Computed values

- Se₂W, sheet, bilayer, 180° twist, Se on top of W: DFT (r2SCAN) calculated smallest direct gap 1.696 eV
- SSeW (space group P6̄m2, No. 187), periodic 2/2 multilayer: rev-vdW-DF2 volume 19 Å³/atom
- MoS₂Se₂W (space group P6̄m2, No. 187), periodic 2/2 multilayer: PET-OMAD-S+D3(BJ) (machine-learned potential) volume 17 Å³/atom
- CdCl₂, sheet, 180°-twisted bilayer, Cl-on-Cl stacking: PBEsol+D3 ionization energy 8.0 eV
- Tl2Al2SSe3 (space group P3m1): PBE+D3(BJ) mean electron effective mass 0.10 m_e
- Bi₂LiNaTe₄ (space group Pmma, No. 51), periodic 2/2 multilayer: AM05 (remark: doubtful: the gap is so narrow that the bands may be inverted) hole mass (harmonic mean over directions) 0.546 m_e
- ordered Zn₀.₅Cd₀.₅Te (space group P3m1, No. 156), periodic 1/1 multilayer: Stillinger-Weber (force field) volume 31 Å³/atom
- GeNi₂Pt₂Si₃ (space group Pm, No. 6), periodic 1/1 multilayer: DFT (PBEsol) volume 14 Å³/atom
- Cd₄S₂SeTe (space group I4̄2m, No. 121): DFT (PBE) mean electron effective mass 0.07 m_e
- LaLuO₆Y₂ (space group P3m1, No. 156), periodic 2/2 multilayer: DFT (PBEsol) (remark: doubtful: it includes the strain energy of another functional's geometry) formation energy -3.6 eV/atom
- NaSbSe₂ (space group Pmmn, No. 59): DFT (r2SCAN) formation energy -0.7 eV/atom
- AsIn₄P₂Sb (space group P4̄m2, No. 115), periodic 2/2 multilayer: PBEsol+D3 formation energy -0.1 eV/atom
- Ga₂InN₃ (space group P3m1, No. 156): DFT (PBEsol) lattice constant a 3.290 Å, lattice constant c 8.130 Å, density 6.455 g/cm³, mean distance to the nearest neighbour 1.968 Å, mean distance from Ga to its 4 nearest neighbours 1.980 Å
- Cr (space group Im-3m): DFT (PBEsol) density of states within about 0.4 eV of the Fermi level 0.741 states/eV per atom, Drude plasma energy (mean over directions) 7.358 eV, resistivity times mean free path, ρλ (mean over directions) 5.705 10⁻¹⁶ Ω m²
- 1T-SSeSn: PBE+D3(BJ) volume 24 Å³/atom
- CTa (space group P6̄2m, No. 189): DFT (r2SCAN) volume 12 Å³/atom; vs observed: CTa (Fm-3m): volume 11.04 Å³/atom (diffraction)
- AsBrZr, sheet, 180°-twisted bilayer, As-on-As stacking: PBE+D3(BJ) (remark: doubtful) electron affinity 3.6 eV
- ordered InTe₀.₅Se₀.₅, sheet: optB88-vdW (remark: doubtful) electron affinity 3.9 eV
- Ta2Mo (space group Fmmm): DFT (PBE) formation energy -0.1 eV/atom
- CoFePt (space group I4mm, No. 107): DFT (PBE) density of states within about 0.4 eV of the Fermi level 1.054 states/eV per atom, spin polarisation near the Fermi level -53.01 %, largest spin moment on one atom 2.841 μB
- GeSe₂, sheet: r²SCAN+D3(BJ) electron affinity 5.7 eV
- Cr₂Se₂Te, sheet, bilayer, 180° twist, Te on top of Cr: rev-vdW-DF2 lattice constant a 3.663 Å, mean distance to the nearest neighbour 2.581 Å, height between the outermost atoms 15.43 Å, spacing of the two layers' centres 9.319 Å
- CaNSr (space group P2/c, No. 13), periodic 2/2 multilayer: r²SCAN+D3(BJ) (remark: doubtful: it includes the strain energy of another functional's geometry) formation energy -0.8 eV/atom
- BiSbSeTe₂, sheet, bilayer, 180° twist, Te on top of Se: PBE+D3(BJ) binding energy of the two layers 0.414 J/m²